A neutral As-on-Sb antisite (next to 1 Al and 3 Ga) in Ga5Al2As3Sb4 [Imm2] (28-atom cell) was studied in HSE06, where its calculated maximum bandgap in the neighbourhood of the Fermi energy equals 0.725 eV and its calculated ε(lowest unoccupied) − ε(highest occupied) equals 0.725 eV.
Within HSE06, a nitrogen substitutional on carbon (site 2 of 3) in Zr4Ta2C5 [C2/m, #12] (1 in 15) is found to have a substitution energy of -1.38 eV.
A nickel substitutional on cobalt (site 2 of 2) in Co3Cu4 [R-3m, #166] (16.7% Ni) was studied in rMS-RPBEl, where its mean density of states in a window of roughly ±0.4 eV centred on EF equals 0.631 states/eV per atom, its spin polarization near the Fermi level equals -44.96 %, its cell spin magnetic moment equals 8.919 μ_B and its maximum atom-resolved spin moment equals 1.812 μ_B.
PdF2-type cobalt(II) fluoride was studied in BLYP (remark: not the ground state), where its mean density of states in a window of roughly ±0.4 eV centred on EF equals 1.185 states/eV per atom, its spin polarization near the Fermi level equals -99.72 % and its maximum atom-resolved spin moment equals 2.663 μ_B. As measured, CoF2 (rutile, P42/mnm) has an ordered moment of 2.57 μB (powder, for Co, neutron diffraction).
An oxygen substitutional on nitrogen (site 3 of 3) in AlB3N3As [Pm, #6] (1 in 12) was studied in HSE06, where its mean density of states in a window of roughly ±0.4 eV centred on EF equals 0.153 states/eV per atom.
An iodine substitutional on tellurium in Sn3S3Se2Te [P1, #1] (1 in 4) was studied in r2SCAN+D3(BJ), where its substitution energy equals -0.63 eV.
The (110) facet of Heusler MnRh2Al (4.2 Å film) was studied in HSE06, where its calculated bandgap energy equals 0.00 eV.
Hf4PdCu [P4/mmm, #123] was studied in HSEsol, where its mean density of states in a window of roughly ±0.2 eV centred on EF equals 0.517 states/eV per atom.
Zr3MoRu2Si3 [Amm2] was studied in LDA (remark: doubtful: it includes the strain energy of another functional's geometry), where its heat of formation equals -0.90 eV/atom.
Within HSE12s, the (100) facet of Al2BP3 [Imm2, #44] (3.6 Å film) is found to have a calculated bandgap energy of 2.65 eV.
Fe2CoPtB2 [Fmm2] was studied in PBEsol, where its mean density of states in a window of roughly ±0.4 eV centred on EF equals 0.838 states/eV per atom, its spin polarization near the Fermi level equals -40.17 % and its maximum atom-resolved spin moment equals 2.055 μ_B.
Within LDA, the (10-11) facet of ZnIr2Sn2 [P-3m1, #164] (12.4 Å film) is found to have a workfunction of 4.84 eV.
Within HISS, the (010) facet of CdZn2O3 [Cc, #9] (15.1 Å film) is found to have a calculated bandgap energy of 2.72 eV.
A germanium substitutional on tellurium in rocksalt tin telluride (1 in 16) was studied in PBEsol, where its calculated ε(lowest unoccupied) − ε(highest occupied) equals 0.000 eV.
Te [P3121] was studied in LDA, where its calculated maximum bandgap in the neighbourhood of the Fermi energy equals 0.268 eV and its calculated ε(lowest unoccupied) − ε(highest occupied) equals 0.268 eV. As measured, it has a band gap of 0.33 eV.
The (010) facet of InAlN2 [Pna21, #33] (13.3 Å film) was studied in r2SCAN, where its surface energy equals 1.96 J/m2.